Simulation summary

* KCuHfS3 (space group Cmcm): HSE theoretical Eg^dir 1.68 eV, theoretical band gap including spin-orbit coupling 1.64 eV; vs experiment: band gap = 1.7 eV (powder, diffuse reflectance), optical gap = 1.7 eV (roughly, at an unstated temperature, by diffuse reflectance, on a powder)
* Sn2GeO4 (space group P21/c): HSE theoretical Eg^dir 2.46 eV, density 5.84 g/cm3